Formula, Symmetry, System, Theory, Remark, Result, experiment
monoclinic CaMnS₂O₈, "C2/m, No. 12", -, r2SCAN, doubtful: two programs disagree under PBEsol, lowest optical phonon frequency at Γ (imaginary shown as negative) -40.38 cm^-1, -
rhombohedral Rb₂Au₆SiGe, "R3m, No. 160", -, r2SCAN+SOC, -, cell volume per atom 23.9 Å^3/atom, -
monoclinic InGaAlSb₃, "Cc, No. 9", -, r2SCAN, -, reciprocal of the direction-averaged inverse hole effective mass 0.105 m₀, -
half-Heusler ScPtSb, "F4̄3m, No. 216", -2% biaxial strain parallel to (110), r2SCAN, -, energy relative to the unstrained structure 13.04 meV atom⁻¹; average in-plane stress (tensile positive) -5.022 GPa, -
cubic ZrTiF₆, "Fm3̄m, No. 225", -, vdW-DF-C09, not the ground state, density of states N(E) averaged over approximately E_F ± 0.4 eV 0.441 states/eV per atom; spin polarization around the Fermi energy 91.03 %; maximum local spin moment 1.463 μB, -
orthorhombic HfSn₂, "Cmcm, No. 63", -2.25% biaxial strain parallel to (001), PBEsol, -, calculated electronic band gap 0.00 eV, -
triclinic GeO₂ (germanium oxide), "P1, No. 1", -, PBEsol, -, cell volume per atom 19.5 Å^3/atom, GeO2 (P42/mnm): volume = 9.22 Å³/atom (diffraction)
monoclinic Ca₄ClF₇, "Pm, No. 6", -, PBEsol, -, cell volume per atom 15.2 Å^3/atom, -
hexagonal Sc₄InB₂S, "P6̄m2, No. 187", -, PET-MAD-S 1.6 (machine-learned potential), -, cell volume per atom 18.5 Å^3/atom, -
cubic Mg₄LaY, "F4̄3m, No. 216", -1.5% biaxial strain parallel to (110), MS-PBEl, -, density of states N(E) averaged over approximately E_F ± 0.2 eV 0.994 states/eV per atom; energy relative to the unstrained structure 3.090 meV atom⁻¹; average in-plane stress (tensile positive) -1.200 GPa, -
scheelite-type yttrium vanadate, "I4₁/a, No. 88", -, r2SCAN, -, cell volume per atom 11.8 Å^3/atom, YVO4 (I41/amd): volume = 13.28 Å³/atom (diffraction)
orthorhombic Zn₃HgSSe₂Te, "Pmm2, No. 25", -, PET-OMAD-S (machine-learned potential), -, bulk modulus 58 GPa, -